Crystal; Space group; System; Functional; Remark; Result; expt.
ordered PtS0.5Se0.5Te; Pm; +2% biaxial (001) strain at constant perpendicular cell length; DFT (LDA); -; density of states within about 0.2 eV of the Fermi level 0.329 states/eV per atom; -
ordered In0.75Ga0.25; Cmmm; P = 2 GPa; DFT (PBE); doubtful; mean Fermi velocity 10.48 10⁵ m/s; -
Cr5Te8; C2/m; -; DFT (LDA); -; net moment 0.63 μB/atom; CrTe1.6 (alloy, C2/m): saturation moment per atom 0.9231 μB (saturation magnetization)
Co2InSb; C2/m; -; DFT (PBEsol); -; density of states within about 0.2 eV of the Fermi level 0.752 states/eV per atom; -
indium monotelluride; C2/m; P = 1.5 GPa; PBE+D3(BJ); -; "density of states within about 0.2 eV of the Fermi level 0.304 states/eV per atom; mean Fermi velocity 6.112 10⁵ m/s; enthalpy relative to the R3m structure -48.09 meV/atom"; -
WRe; Cmmm; +2% biaxial (100) strain at constant perpendicular cell length; EAM (force field); without LO-TO splitting; top optical phonon 176 cm-1; -
ordered Hf1.5Zr0.5N; Amm2; -; DFT (PBE); -; density of states within about 0.2 eV of the Fermi level 0.439 states/eV per atom; -
NbVO5; Cm; (001) in-plane biaxial strain of -1.6%; rSCAN; -; computed smallest direct gap 2.284 eV; -
HfMoTi2O8; Cmmm; -; DFT (PBEsol); -; energy of formation -2.86 eV/atom; -
GeO; P4/nmm; -; HSEsol; -; computed band gap 1.87 eV; -
ordered Ge0.25Si0.75O2; Cmmm; (001) in-plane biaxial strain of +3%; GLLB-SC; -; mean electron mass 0.45 m_e; -
Pb3HfTi2O9; Cmmm; -; DFT (PBEsol); -; mean electron mass 0.72 m_e; -
Cd2ZnCl6; C2/m; +1.6% biaxial (010) strain at constant perpendicular cell length; DFT (LDA); -; "energy relative to the unstrained cell 2.374 meV/atom; mean in-plane stress, positive in tension 1.020 GPa"; -
silver(I) tetrafluoroborate; Cmcm; -; hybrid DFT (HSE06); -; computed band gap 5.25 eV; -
SrMg2As2; P-3m1; -; DFT (LDA); -; energy of formation -1.06 eV/atom; -
rutile-type zirconium dioxide; -; -; rigid-ion Morse (force field); -; volume 12.8 Å³/atom; ZrO2 (P21/c): volume 11.74 Å³/atom (diffraction)
AgSbS2; Pmmm; +2.4% biaxial strain in the (001) plane, other dimensions held; DFT (PBEsol); -; "mean distance to the nearest neighbour 2.521 Å; shortest distance from Sb to its first shell of neighbours 2.726 Å; longest distance from Sb to its first shell of neighbours 2.726 Å"; -
Na2AgBi3S6; C2/m; -; PET-MAD-S 1.6 (machine-learned potential); without LO-TO splitting; top optical phonon 256 cm-1; -
ScB7N8; Pmm2; -; PBE+D3(BJ); -; "density 2.494 g/cm³; mean distance to the nearest neighbour 1.496 Å; lattice constant a 2.604 Å; lattice constant b 12.73 Å; lattice constant c 4.672 Å; mean distance from the Sc site to its 3 nearest neighbours 1.742 Å"; -
ordered BaHf0.5Zr0.5O3; P4/mmm; +1.5% uniaxial strain parallel to [001]; DFT (PBEsol); -; computed band gap 3.21 eV; -
titanium aluminide; P-6m2; -; EAM (force field); -; volume 16.6 Å³/atom; -
ordered Sn0.5Ge0.5; Pmna; -; PET-OMAD-S (machine-learned potential); -; volume 28.3 Å³/atom; -
silver indium telluride; P-4m2; -; DFT (PBE); without LO-TO splitting; top optical phonon 165 cm-1; AgInTe2 (I-42d): highest zone-centre phonon 168 cm⁻¹ (far-infrared reflectivity)
shandite-type Ni3Sn2S2; -; (11-20) in-plane biaxial strain of +2%; DFT (r2SCAN); -; computed band gap 0.00 eV; unstrained Ni3Sn2S2 (R-3m): band gap 0 eV (metallic, no gap)
ZrGe2SiO8; C2; -; DFT (PBEsol); -; mean electron mass 0.64 m_e; -
Y2Ni8GaAl; Cmmm; -0.5% biaxial strain in the (010) plane; DFT (PBE); -; density of states within about 0.4 eV of the Fermi level 0.664 states/eV per atom; -
HfSn2Te3S2Se; -; ultrathin sheet, -0.5% equibiaxial in-plane strain; DFT (PBE); -; "density of states within about 0.2 eV of the Fermi level 0.217 states/eV per atom; energy relative to the unstrained cell 0.446 meV/atom; mean in-plane stress, positive in tension -0.336 N/m"; -
ordered BeSe0.75S0.25; P-43m; (111) in-plane biaxial strain of -3%; GW (G₀W₀@PBE); -; computed band gap 3.40 eV; -
ordered Hf0.5Ti0.5NbO4; Pm; -; DFT (r2SCAN); -; "lattice constant a 4.799 Å; lattice constant b 3.038 Å; lattice constant c 9.586 Å; density 6.417 g/cm³; mean distance to the nearest neighbour 1.994 Å; β of the conventional cell 90.04 °"; -
BeGeCTe; I212121; +3% biaxial strain in the (010) plane, other dimensions held; DFT (PBEsol); -; "mean distance to the nearest neighbour 2.116 Å; shortest distance from Te to its first shell of neighbours 2.612 Å; longest distance from Te to its first shell of neighbours 2.651 Å"; -
ZnIn2; I4/mcm; -; DFT (LDA); -; volume 20.8 Å³/atom; -
Sn4C3Ge; P3m1; P = 8 GPa; rev-vdW-DF2; -; volume 17.6 Å³/atom; -